DFT results

Compound & Space group & System & measured & Method & Remark & Result \\
\hline
Mg2Ir3Te6 & P-31m & - & - & PBEsol & - & modulus of rigidity (G) 35 GPa; tensile modulus 89 GPa \\
BaSe$_3$S$_4$ & P3, No. 143 & - & - & PBEsol & - & ΔE$_f$ -0.5 eV per atom \\
Cu$_3$MoAsSe$_3$ & Cmc2$_1$, No. 36 & - & - & r²SCAN & another defect is cheaper & lowest antisite pair formation energy 2.55 eV \\
Re$_3$TcC$_2$ & P-3m1, No. 164 & - & - & r²SCAN & - & total magnetic moment per atom 0.0 μ_B/atom \\
RbKPbSnBr$_2$Cl$_4$ & P-1, No. 2 & (010) slab & - & r²SCAN+rVV10 & - & surface energy γ 0.2 J m-2 \\
zinc silicate & I-42d, No. 122 & - & Zn2SiO4 (R-3): volume = 12.52 Å³/atom (diffraction) & r²SCAN+rVV10 & - & cell volume per atom 11 Å3/atom \\
Sc$_{15}$CmO$_{24}$ & R-3, No. 148 & - & - & r²SCAN & - & bulk modulus B$_0$ 179 GPa \\
Ce$_2$Lu$_2$O$_7$ & Fd-3m, No. 227 & - & - & r²SCAN & - & ρ$_{calc}$ 8.15 g cm⁻³; ΔE vs. competing phases 139 meV/atom; E$_{coh}$ 6.96 eV per atom \\
CoTiN2 & I-42d & - & - & r²SCAN & - & ΔE$_f$ -0.9 eV per atom \\
aluminum selenate & P2$_1$3, No. 198 & - & - & HSE06 & - & theoretical VBM–CBM gap 5.4 eV \\
K2PdTe2 & Immm & - & - & r²SCAN+rVV10 & - & cell volume per atom 32 Å3/atom \\
BaLa7As6S2 & Pmmm & - & - & r²SCAN+rVV10 & - & ρ$_{calc}$ 5.76 g cm⁻³; ΔE vs. competing phases 26 meV/atom; E$_{coh}$ 5.51 eV per atom; D(E$_F$) 0.18 per eV per atom \\
Li$_4$MoO$_5$ & I4, No. 79 & - & - & r²SCAN+U & - & bulk modulus B$_0$ 75 GPa \\
BiNb2S4 & C2 & - & - & r²SCAN+rVV10 & - & modulus of rigidity (G) 31 GPa; tensile modulus 82 GPa \\
potassium lead chloride & P2$_1$/c, No. 14 & - & volume = 27.44 Å³/atom (diffraction) & r²SCAN & - & cell volume per atom 28 Å3/atom \\
Bi$_2$CdS$_4$ & Fd-3m, No. 227 & - & - & r²SCAN+rVV10 & - & ΔE$_f$ -0.5 eV per atom \\